Computed values

Q: What does r2SCAN give for the SiCH₄Br (1 2 0) surface (space group Pbca, No. 61)?
A: The γ_surf is 0.0 J/m^2.

Task: estimate the r2SCAN result for Ti₂Zn₂Al (space group I4/mmm, No. 139).
Answer: mean atomic volume 15 Å^3/atom

Task: estimate the r2SCAN result for ScPt₂In₇ (space group I4/mmm, No. 139).
Answer: shear modulus 35 GPa and E 93 GPa

Task: estimate the r2SCAN result for the UNi₂ (213̄0) surface (space group P6₃/mmc, No. 194).
Answer: electron work function 3.5 eV

Task: estimate the r2SCAN result for a H interstitial defect (Hᵢ) in Co₇Ge (space group Pmm2, No. 25).
Answer: binding energy (BE) of one additional H atom -0.18 eV and partial atomic volume of a single added H atom 1.5 Å^3

Q: What does r2SCAN give for the Zr₂Te (1 0 1) surface (space group Pnma, No. 62)?
A: The electron work function is 3.3 eV.

Task: estimate the r2SCAN result for the (211) surface of Lu2Ru2O7 (space group Fd-3m) (on: cation) (remark: with the NH3 split).
Answer: energy of adsorption of NH₃ at a metal or metalloid ion site -2.51 eV

Task: estimate the r2SCAN result for a Co interstitial defect (Coᵢ) in Ba₄Nb₁₄O₂₃ (space group Cmmm, No. 65).
Answer: binding energy (BE) of one additional Co atom -3.29 eV, partial atomic volume of a single added Co atom 10.7 Å^3 and ΔM_tot of the cell on adding one Co atom 3.08 μ_B

Task: estimate the PBEsol result for Sc₅GeTe₄ (space group I4/m, No. 87).
Answer: mean atomic volume 24 Å^3/atom

Task: estimate the r2SCAN result for Y15IrSi16 (space group Cmm2).
Answer: mean atomic volume 21 Å^3/atom

Task: estimate the r2SCAN result for the Ga₂TeSe₄ (1 0 0) surface (space group I4/m, No. 87).
Answer: VBM depth below vacuum 6.1 eV

Q: What does r2SCAN give for the (100) surface of Ca3CoC4 (space group C2/m) (no spin)?
A: The γ_surf is 0.8 J/m^2.

Task: estimate the r2SCAN result for the hexagonal TaB₂ (0001) surface (slab: large).
Answer: DFT-r2SCAN adsorption energy of atomic fluorine -1.693 eV

Q: What does r2SCAN give for Y₅Ga₂O₂ (space group Imma, No. 74)?
A: The Wulff shape elongation is 1, the flatness of the minimum-surface-energy crystal shape is 1.002, the proportion of the equilibrium particle surface occupied by the dominant facet type is 17 %, the average surface energy of the equilibrium crystal shape is 1.06 J/m^2, the formation energy of a 5 nm nanoparticle is -1.503 eV per atom and the equilibrium crystal shape (ECS) sphericity Ψ is 0.97.

Task: estimate the r2SCAN, initial state alone result for rock-salt ZrN (element: Zr).
Answer: site-averaged Zr 3d5/2 BE (initial-state approximation) 179.64 eV and span of 3d5/2 core-level energies over all zirconium sites without final-state effects 0.00 eV

Task: estimate the HSE06+D3 result for CaBiS2F (space group P4/nmm).
Answer: theoretical band gap E_g 1.0 eV

Task: estimate the r2SCAN+rVV10 result for TiZnAl₂ (space group P4/mmm, No. 123).
Answer: mean atomic volume 15 Å^3/atom

Task: estimate the r2SCAN+rVV10 result for YPd (space group Cmcm, No. 63).
Answer: theoretical band gap E_g 0.0 eV

Task: estimate the vdW-DF-cx result for BiTe (space group P3̄m1, No. 164).
Answer: magnetization M 0.0 μB/atom

Task: estimate the r2SCAN result for Hf3Ru3SnAs2 (space group P-62m).
Answer: ΔE_f -0.7 eV per atom

Task: estimate the r2SCAN result for Na₃SbSe₃ (space group P2₁3, No. 198).
Answer: electronic part of the relative permittivity at the r²SCAN level 5.58

In experiments on PbO (P4/nmm), the band gap is 1.94 eV (300 K, optical absorption).
Task: estimate the r2SCAN+U result for PbO (space group P4/nmm, No. 129).
Answer: theoretical band gap E_g 1.8 eV

Q: What does the study of a defect (r2SCAN+rVV10, against HSE06's band edges) give for an As substitutional on Se (As_Se) in C₂N₂Se (space group Cmce, No. 64)?
A: The mid-gap defect formation energy in the most favourable chemical-potential limit is 0.77 eV.

Task: estimate the r2SCAN result for ZrCr₄₇C₄₈ (space group P6̄2m, No. 189).
Answer: mass per unit volume 6.49 g/cm3, E_compound − E_competing phases 130 meV atom⁻¹, cohesive energy 5.47 eV per atom and density of states at the Fermi level 0.31 per eV per atom

Q: What does r2SCAN+U give for PbCeV₂O₈ (space group I4̄m2, No. 119)?
A: The shear modulus is 34 GPa and the E is 94 GPa.

Experimentally, NiCr2O4 (spinel, Fd-3m) has a saturation moment per atom of 0.0471 μB.
Task: estimate the r2SCAN result for NiCr₂O₄ (space group I4₁md, No. 109) (remark: the magnetic order is undecided).
Answer: magnetization M 0.0 μB/atom

Task: estimate the r2SCAN result for SrPd₂Al (space group Pnma, No. 62).
Answer: ΔE_f -0.7 eV per atom

Q: What does DD-r2SCANH with spin-orbit coupling give for Rb₂NaZn₂H₅C₄O₁₄ (space group P2₁/c, No. 14)?
A: The theoretical band gap E_g is 8.8 eV.

Task: estimate the r2SCAN result for alpha-Zn₂V₂O₇.
Answer: electronic part of the relative permittivity at the r²SCAN level 4.25

Q: What does RPBE give for the ordered In₀.₇₅Ga₀.₂₅P (1 0 2) surface (space group I4̄2m, No. 121)?
A: The carbon adsorption energy calculated with the RPBE functional is 3.91 eV.

Task: estimate the r2SCAN+rVV10 result for ordered CdTe₀.₈₇₅S₀.₁₂₅ (space group F4̄3m, No. 216).
Answer: shear modulus 14 GPa and E 37 GPa

Task: estimate the r2SCAN+rVV10 result for the (001) surface of Ag2HgSnSe3S (space group Cm) (remark: may be polar).
Answer: γ_surf 0.8 J/m^2